We ran r2SCANh on TlAcSe2 [P63/mmc] and found that its calculated VBM–CBM gap is 2.78 eV.
We ran r2SCAN+rVV10 on AgBiC2O6 [R-3, rhombohedral] and found that its elastic shear modulus is 17 GPa and its modulus of elasticity in tension is 47 GPa.
When Ba2Sr2Ta2O9 [P-3m1] is calculated with r2SCAN, harmonic, the min ω_opt(Γ) (r2SCAN, < 0 if imaginary) is -113 1/cm, the max. phonon frequency at q = 0 (r2SCAN, without NAC) is 843 1/cm, the softest cell-doubling zone-boundary phonon in r2SCAN (imaginary frequencies given as negative) is -132 1/cm, the r2SCAN imaginary soft-mode frequency (most negative value, 0 if none) is -132 1/cm and the highest lattice vibrational frequency from the r2SCAN meta-GGA is 860 1/cm.
When MnBe2 [P63/mmc] (no spin) is calculated with r²SCAN, the average volume per atom is 8.2 Å3/atom.
We ran r²SCAN on O7Pr2Tc2 [Fd-3m, cubic] and found that its D_calc is 6.75 g/cm3 and its energy above the convex hull of competing phases is -46 meV atom⁻¹.
We ran HSE06 on TaPdGa [F-43m] and found that its calculated VBM–CBM gap is 0.83 eV.
When CoK2O3 [Cmcm, orthorhombic] is calculated with r2SCAN+U+rVV10, the total magnetic moment per atom is 0.00 Bohr magnetons per atom.
We ran r²SCAN on Gd2HSi2Zn [P4/mbm, tetragonal] and found that its site magnetic moment (max.) is 7.02 μ_B, its saturation magnetisation μ_0M_s is 0.00 T, its abs(P(E_F)) is 0.0 % and its energy of the lowest non-ferromagnetic order relative to the ferromagnetic state is -32.7 meV per magnetic atom.
When As2Mg3Na3P [P4/nmm, tetragonal] is calculated with r²SCAN, the D_calc is 2.67 g/cm3, the energy above the convex hull of competing phases is 1 meV atom⁻¹ and the cohesive energy is 2.73 eV/atom.
When MgMn [Pm-3m, cubic] is calculated with r²SCAN, the D_calc is 3.70 g/cm3, the energy above the convex hull of competing phases is 100 meV atom⁻¹, the cohesive energy is 2.38 eV/atom and the N(E_F) is 0.30 per eV per atom.
In the lab, MnO2 (rutile, P42/mnm) shows an ordered moment of 2.34 μB (for Mn, neutron scattering). We ran PBE on manganese(IV) oxide (MnO2) [Fd-3m, cubic] and found that its site magnetic moment (max.) is 2.38 μ_B, its saturation magnetisation μ_0M_s is 0.00 T and its energy of the lowest non-ferromagnetic order relative to the ferromagnetic state is -29 meV per magnetic atom.
When Ce2O6U [Immm, orthorhombic] is calculated with r2SCAN+U (remark: the magnetic order is undecided), the site magnetic moment (max.) is 0.92 μ_B, the saturation magnetisation μ_0M_s is 0.19 T, the abs(P(E_F)) is 100 % and the energy of the lowest non-ferromagnetic order relative to the ferromagnetic state is 3 meV per magnetic atom.
When AsCdHgI [P2/m, monoclinic] is calculated with r2SCAN+rVV10, the average volume per atom is 33.0 Å3/atom.
We ran r²SCAN on Li2TaNbO4 [I-4m2] and found that its E_f is -2.33 eV/atom.
We ran r2SCANh on LaCrS3 [Pnma] and found that its energy gap at the r²SCANh level is 1.16 eV and its difference between the direct and fundamental band gaps (r2SCANh) is 0.00 eV.
We ran PBE on trilithium niobate (Li3NbO4) [Pmn21, orthorhombic] and found that its total magnetic moment per atom is 0.00 Bohr magnetons per atom.
When Na2Nb3B10 [R-3m] is calculated with PBE, the K_0 is 150 GPa.
We ran r²SCAN on BaLi2O4 [I-42d, tetragonal] and found that its E_f is -1.62 eV/atom.
When Cl6Co2Rh [Pnnm, orthorhombic] is calculated with r²SCAN, the site magnetic moment (max.) is 2.52 μ_B, the saturation magnetisation μ_0M_s is 0.00 T and the energy of the lowest non-ferromagnetic order relative to the ferromagnetic state is -17 meV per magnetic atom.
We ran r²SCAN on BHfNi4 [P6/mmm, hexagonal] and found that its K_0 is 220 GPa.
When Ni4O5 [Cmcm, orthorhombic] is calculated with r²SCAN, the D_calc is 6.55 g/cm3, the energy above the convex hull of competing phases is 94 meV atom⁻¹, the cohesive energy is 4.69 eV/atom and the N(E_F) is 0.16 per eV per atom.
We ran HSE06 on CdF4Pb [I41/amd, tetragonal] and found that its calculated smallest valence-to-conduction band separation at the same k-point is 5.49 eV.
We ran PBE on Br2K3Te [P-62m, hexagonal] and found that its total magnetic moment per atom is 0.00 Bohr magnetons per atom.
We ran r²SCAN on barium gadolinium tantalum oxide (Ba2GdTaO6) [I4/m, tetragonal] and found that its decomposition energy per O2 released is 11.04 eV per molecule and its first-step weight loss due to O2 release is 9.0 %.